First-principles data

SnGe15 (P3m1) by GGA-PBEsol → mean atomic volume 24 Å³/atom
strontium zirconium titanium oxide Sr2ZrTiO6 (Amm2, No. 38) by GGA-PBEsol → computed VBM–CBM gap 2.7 eV
CrOCl, two-dimensional structure, +0.8% equibiaxial in-plane strain by HSE → electron affinity (EA) 4.3 eV
NaCl-type LaAs, -3.6% biaxial strain parallel to (001), zero out-of-plane strain by PBE+D3(BJ) → lowest zone-center optical phonon frequency (negative if imaginary) 120.4 cm-1
ruthenium cobalt platinum silicide RuCoPtSi6 (I4mm, No. 107) by GGA-PBE (remark: doubtful: it includes the strain energy of another functional's geometry) → formation energy per atom -0.4 eV atom⁻¹
lanthanum aluminum gallium oxide La2AlGaO6 (R-3, No. 148) by GGA-PBEsol (remark: doubtful: the result may have an error that comes from the set-up or the analysis) → average electron effective mass 0.90 m0
Pb2TiHfO6 (I4mm) by HSE → computed Eg^dir 4.183 eV
L12 NbCo3 (Pm-3m) by GGA-PBE → mean atomic volume 12 Å³/atom
cubic GaAs, ε_[111] = +1%, uniaxial by MACE-MPA-0 (machine-learned potential) → lowest zone-center optical phonon frequency (negative if imaginary) 244.2 cm-1
1T-HfS2 (P-3m1, No. 164), +2% biaxial strain parallel to (0001), zero out-of-plane strain by PET-OMat-S+D3(BJ) (machine-learned potential) → strain energy Es 9.038 meV/atom, average in-plane normal stress (+ tensile, − compressive) 3.283 GPa
calcite-type VBO3 (R-3c), spins ferromagnetic by optB86b-vdW → magnetic moment 0.4 μB per atom; vs measured: VBO3 (R-3c): net moment 0.362 μB/atom (from static magnetisation)
2H-CuGaO2 by SevenNet-l3i5+D3(BJ) (machine-learned potential) → mean atomic volume 11 Å³/atom; vs measured: CuGaO2 (R-3m): volume 11.32 Å³/atom (diffraction)